| crystal | symmetry | system | theory | remark | result | measured |
|---|---|---|---|---|---|---|
| Fe4Ni5 | I4/mmm | - | r²SCAN+SOC | - | net magnetic moment 1.70 μB/atom | - |
| MgZnGa | I4mm | - | r2SCAN | - | density of states within about 0.2 eV of the Fermi level 0.316 states/eV per atom; mean Fermi velocity 13.19 10⁵ m/s; Drude plasma energy (mean over directions) 9.947 eV; Drude plasma energy (in the basal plane) 10.38 eV; Drude plasma energy (along c) 9.022 eV; resistivity times mean free path, ρλ (mean over directions) 7.588 10⁻¹⁶ Ω m² | - |
| AuGeAs2 | C2/m | (100) biaxial strain, ε = +3% | MACE-MPA-0 (machine-learned potential) | - | lowest optical phonon at the zone centre (negative if imaginary) 50.10 cm⁻¹ | - |
| SnGe3 | P-4m2 | +1% (001) biaxial strain, out-of-plane dimension fixed | GFN1-xTB (tight binding) | - | energy relative to the unstrained cell 2.445 meV/atom; mean in-plane stress, positive in tension 1.444 GPa | - |
| Ag4TiTe4 | I-42m | -4.5% biaxial strain in the (110) plane | HISS+SOC | - | volume 28.2 Å³/atom | - |
| Sc4O4I3Br | Cm | - | DD-r²SCANH+SOC | - | calculated band gap 3.68 eV | - |
| Ge3S2Se | P4/mmm | - | SevenNet-l3i5 (machine-learned potential) | - | formation energy -0.18 eV/atom | - |
| Hf2ZrLiN | P4/mmm | - | HISS | - | volume 17.4 Å³/atom | - |
| HfZr3O8 | Pm | - | r2SCAN | - | calculated band gap 3.56 eV | - |
| Sr2CoZnO2Se2 | P3m1 | uniaxial strain ε = -1% along [11-20] | r2SCAN | not the ground state | volume 20.3 Å³/atom | - |
| boron monosulfide (BS) | R3m | - | r²SCAN+rVV10 | - | lattice constant a 3.034 Å; lattice constant c 20.62 Å; density 2.599 g/cm³; mean distance to the nearest neighbour 1.834 Å; shortest distance from B to another atom 1.724 Å | a = 3.052, c = 20.412 Å (rhombohedral, gamma-GaS type, hexagonal setting, powder X-ray diffraction) |
| CsNaH2I4 | I422 | - | r2SCAN | - | mean electron effective mass 0.37 m_e | - |
| Ba2CdTeO6 | Fm-3m | - | HSE06 | - | volume 14.6 Å³/atom | - |
| Cd2Hg3Zn3Se8 | P3m1 | - | r2SCAN | - | volume 26.7 Å³/atom | - |
| NaLiTa2S4 | P-3m1 | (0001) biaxial strain, ε = -1.5% | HSE06 | - | calculated band gap 1.09 eV | - |
| HfTiCN | Pmma | - | r2SCAN | - | volume 11.1 Å³/atom | - |
| AlBN2 | R3m | external pressure of 6 GPa | B1WC | - | calculated smallest direct gap 5.288 eV | - |
| Li2RuBr6 | R-3 | - | rVV10 | - | elastic constant C44 7.69 GPa; largest spin moment on one atom 1.331 μB; Poisson's ratio (Hill average) 0.282 | - |
| SrPt3Ga2 | P6/mmm | - | HSE06 | - | density of states within about 0.2 eV of the Fermi level 0.224 states/eV per atom; shear modulus (Hill average) 67.11 GPa; Young's modulus (Hill average) 173.2 GPa; elastic constant C11 217.4 GPa; elastic constant C12 74.03 GPa; elastic constant C13 97.95 GPa | - |
| MgNbCu4 | F-43m | constrained to the MgZrCu4 lattice | r²SCAN-L | - | density of states within about 0.2 eV of the Fermi level 0.859 states/eV per atom | - |
| VSn2S3Se3 | R3 | (0001) biaxial strain, ε = -1.2% | optB86b-vdW | - | density of states within about 0.2 eV of the Fermi level 0.326 states/eV per atom | - |
| La3O2S | P-3m1 | - | r2SCAN | - | resistivity times mean free path, ρλ (along c) 14.31 10⁻¹⁶ Ω m² | - |
| Mg2AuAl3 | R-3m | - | vdW-DF-cx | - | volume 18.4 Å³/atom | - |
| Mg5CdPt4Au2 | I4/mmm | external pressure of 15 GPa | PBEsol | without LO-TO splitting | highest zone-center phonon frequency 366 cm-1 | - |
| TiNbS3Se | Cm | - | r²SCAN+rVV10 | - | volume 20.0 Å³/atom | - |
| MnPd2PtO6 | Cmmm | - | PBEsol+SOC | - | net magnetic moment 0.43 μB/atom | - |
| SrCaSnO4 | Pmc21 | - | PBEsol | - | mean electronic relative permittivity 4.034; long-wavelength refractive index (mean over directions) 2.009 | - |
| FrPdH | Cmcm | - | PBEsol | - | volume 26.1 Å³/atom | - |
| TiZr2 | P6/mmm | - | PBEsol | - | density of states within about 0.2 eV of the Fermi level 1.079 states/eV per atom; mean Fermi velocity 2.849 10⁵ m/s | - |
| W2GeSi3 | P4/mmm | - | PET-OMAD-S (machine-learned potential) | - | bulk modulus 208 GPa | - |
| Sc6Ru2LiAg3 | I4mm | - | PBEsol | - | bulk modulus 91 GPa | - |
| Ag3BiS2Te2 | C2 | - | r2SCAN | - | lowest optical phonon at the zone centre (negative if imaginary) 24.30 cm⁻¹ | - |